- Cd2PI (R3m), -1% biaxial strain in the (0001) plane: PBE+D3 atomic volume 31 Å³ per atom
- 4H-SiC (P63mc), started as P63mc: MEAM (force field) relative energy E_rel (reference: R3m structure) 2.59 meV atom⁻¹
- GaS (R-3m), -2% uniaxial strain along [1-100]: r²SCAN (remark: doubtful: it includes the strain energy of another functional's geometry) strain-induced change in total energy 3.023 meV atom⁻¹
- TaNbO5 (Pm), -1% biaxial strain in the (010) plane: LDA (remark: doubtful) electron band mass 0.44 m₀
- rhombohedral copper indium selenide (#160), [112̄0] axis strained uniaxially by +2%: PET-OMat-S (machine-learned potential) strain-induced change in total energy 1.786 meV atom⁻¹, uniaxial stress (tension positive) 1.142 GPa
- ScNbC2 (R-3m), -3% biaxial strain in the (11-20) plane: rSCAN N(E) within ~0.2 eV of EF 0.139 states/eV per atom
- trigonal Ga₂TeSe (#156): PET-OMat-S+D3(BJ) (machine-learned potential) atomic volume 27 Å³ per atom
- orthorhombic La₂NiO₄ (#69): HSEsol max. atomic spin moment ms 1.592 Bohr magnetons; vs measured: La2NiO4 (P42/ncm): ordered moment = 1.7 μB (for Ni, roughly)
- rhombohedral GeSi₅N₈ (#166), at a pressure of 3 GPa: PBEsol ΔV/V0 -0.979 %
- tetragonal SrCaZrTiO₆ (#85), [110] axis strained uniaxially by -2.4%: rigid-ion Morse (force field) atomic volume 13 Å³ per atom
- tetragonal gallium bismide (#123): LDA (VWN) N(E) within ~0.2 eV of EF 0.487 states/eV per atom, mean Fermi speed 9.846 10⁵ m/s
- tetragonal Mg₂SSe (#115): r²SCAN atomic volume 24 Å³ per atom